PBEsol run on TiRuPtAl [P4mm, no. 99] finished: V/N = 14.2 Å^3/atom
r²SCAN+D3(BJ)-ATM run on Cd3In3P3SeS2 [Cm, no. 8] finished: ΔHf = -0.58 eV/atom
PBEsol run on vacancy-ordered double perovskite cesium hexaiodotellurate(IV) (remark: doubtful) finished: hole effective mass (harmonic mean over directions) = 0.747 m₀
HSE12s run on GaAl3PSb3 [R3m] (remark: doubtful) finished: calculated VBM–CBM gap = 0.24 eV
PET-OMat-S (machine-learned potential) run on MoPtNi2 [I4/mmm, no. 139] finished: V/N = 13.1 Å^3/atom
BEEF-vdW run on Ti3Cr2 [R-3m, no. 166] finished: V/N = 14.7 Å^3/atom
LDA run on Sc2CuAg2 [I4/mmm, no. 139] finished: calculated VBM–CBM gap = 0.00 eV
HSE06+D3(BJ) run on BiSbTe2S [P2/m] finished: V/N = 28.5 Å^3/atom
PBEsol run on Hf3SnO8 [I-42m] finished: lowest q = 0 optical phonon frequency ν_opt (minus sign if imaginary) = 54.26 cm^-1, orientationally averaged electronic relative permittivity εr,∞ = 5.153, directionally averaged long-wavelength refractive index = 2.270, double refraction (ne − no) = -0.099
r2SCAN run on wurtzite InP [P63mc], -0.75% uniaxial strain along [1-100] finished: V/N = 25.6 Å^3/atom; vs experiment: unstrained InP (F-43m): volume 25.27 Å³/atom (diffraction)
MACE-MPA-0+D3(BJ) (machine-learned potential) run on Bi2Se2IBr [Pm], +2.4% uniaxial strain along [001] finished: V/N = 33.2 Å^3/atom
HSE06 run on CdSnF6 [P312, no. 149], in the MgSnF6 lattice finished: calculated smallest direct gap = 6.569 eV
HSE06+D3 run on AgNCO [P21/m, no. 11], -4.5% [100] uniaxial strain finished: calculated smallest direct gap = 4.708 eV
SevenNet-l3i5 (machine-learned potential) run on In2Al3As3P2 [R3m, no. 160], (0001)-plane biaxial strain: +1%, cell clamped out of plane finished: E(ε) − E(0) = 2.269 meV per atom, average in-plane stress (σxx + σyy)/2 (tensile > 0) = 1.439 GPa
vdW-DF3-opt1 run on AuZn2Ga [P4/mmm, no. 123] finished: DOS near EF (about ±0.2 eV) = 0.283 states/eV per atom
r²SCAN+SOC run on D019 MoCo3 finished: DOS near EF (about ±0.2 eV) = 0.645 states/eV per atom, highest spin magnetic moment among all atomic sites = 0.802 Bohr magnetons, largest magnitude of the atomic orbital moment μL = 0.023 Bohr magnetons
PBEsol run on BaAgBiTe3 [P21/m, no. 11] finished: V/N = 33.3 Å^3/atom
PBEsol run on ScBiSbInO6 [R3, no. 146], under an applied pressure of 4 GPa finished: V/N = 13.4 Å^3/atom
HSE06 run on PdGe2 [Pnnm] (remark: without LO-TO splitting) finished: highest-frequency Γ mode without LO–TO splitting = 241 cm^-1
LDA (VWN) run on RbYSe2 [R3m], on the lattice of KYSe2 finished: calculated VBM–CBM gap = 1.89 eV
PET-OMat-S (machine-learned potential) run on Cd5S2Se2Te [I-4m2] finished: V/N = 29.5 Å^3/atom
EAM (force field) run on Pt2AgAu [P2/m], +2% biaxial strain in the (001) plane (remark: without LO-TO splitting) finished: highest-frequency Γ mode without LO–TO splitting = 184 cm^-1
r2SCAN run on K2HfCl2I4 [C2/m], -2.4% uniaxial strain along [001] finished: orientationally averaged electronic relative permittivity εr,∞ = 3.530, directionally averaged long-wavelength refractive index = 1.879
HSEsol run on TaSiAs [P4/nmm] finished: DOS near EF (about ±0.2 eV) = 0.239 states/eV per atom